Calculated properties

crystal & space group & system & functional & remark & result & measured \\
\hline
brucite-type H2FeO2 & - & isolated sheet, 2 ML & rev-vdW-DF2 & - & largest spin moment on one atom 3.609 μB & - \\
CrTaO4 & Pmn21 & - & PBEsol & - & largest spin moment on one atom 2.281 μB & - \\
GeCr2SiSe6 & - & isolated sheet & PBEsol & - & largest spin moment on one atom 2.813 μB & - \\
nickel disilicide (NiSi2) & - & slab model of the (111) surface, thickness ≈ 12 Å, Ti substituted for the outermost Si & WC & - & largest spin moment on one atom 0.000 μB & - \\
LaCrO3 & Pnma & - & RPBE & not the ground state & largest spin moment on one atom 2.597 μB & ordered moment = 2.49 μB (powder, for Cr, neutron diffraction) \\
Fe2Se3O9 & P63/m & - & PBEsol & not the ground state & largest spin moment on one atom 3.954 μB & - \\
B2 CoFe & Pm-3m & - & AM05 & - & largest spin moment on one atom 2.724 μB & ordered moment = 3 μB (CuZn type, for Fe, ordered state) \\
Ni4ErY3Sb4 & P-43m & - & r²SCAN & - & largest spin moment on one atom 2.893 μB & - \\
SnZn2GeN4 & Pc & neutral vacancy on the N sublattice (V_{N}) (site 4 of 4), 32-atom supercell & r²SCAN & - & largest spin moment on one atom 0.092 μB & - \\
Cr4S3OBr4 & - & sheet & LDA & - & largest spin moment on one atom 2.864 μB; energy of mixing from CrSBr and CrOBr as such sheets 73.34 meV/atom & - \\
Cr3LiO8 & Pnnm & - & r2SCAN+rVV10 & not the ground state & largest spin moment on one atom 2.300 μB & - \\
CdMnCl4 & C2/m & sheet, 1 layer & rev-vdW-DF2 & - & largest spin moment on one atom 4.437 μB & - \\
epsilon-iron monosilicide & P213 & (001) facet, 4.4 Å thin film & r²SCAN & - & largest spin moment on one atom 2.388 μB & - \\
TaTiO4 & I41md & (110) facet, 9.5 Å thin film & HSEsol & - & largest spin moment on one atom 0.642 μB & - \\
BaMoAs2O8 & C2/m & - & PBE & - & largest spin moment on one atom 0.995 μB & - \\
CdCl2-type cobalt dichloride & R-3m & - & PBE & - & largest spin moment on one atom 2.455 μB & ordered moment = 3.1 μB (rhombohedral, for Co, neutron diffraction) \\
nickel(II) tungstate (NiWO4) & P2/c & (001) facet, 5.0 Å thin film & revPBE & - & largest spin moment on one atom 1.591 μB & - \\
NdOI & P4/nmm & - & LDA (VWN) & - & largest spin moment on one atom 3.024 μB & - \\
VNbO5 & Cc & Cl substituting for O (Cl_{O}) (site 5 of 5), 1 of 20 replaced & PBEsol & doubtful & largest spin moment on one atom 0.451 μB & - \\
zinc-blende magnesium telluride & - & neutral Cu interstitial defect (Cu_{i}), 32-atom supercell & LAK & - & largest spin moment on one atom 0.160 μB & - \\
V2F3Br3 & - & isolated sheet & rVV10 & - & largest spin moment on one atom 1.926 μB & - \\
GeCrTe3 & - & isolated sheet & PW91 & - & largest spin moment on one atom 3.433 μB & - \\
ordered Ga0.2Al0.8P & Cm & neutral vacancy on the Al sublattice (V_{Al}) (site 3 of 4), 30-atom supercell & r2SCAN+D3(BJ) & - & largest spin moment on one atom 0.260 μB & - \\
α-quartz silicon dioxide & - & N substituting for O (N_{O}), N doping level: 16.7% & PBEsol & doubtful & largest spin moment on one atom 0.508 μB & - \\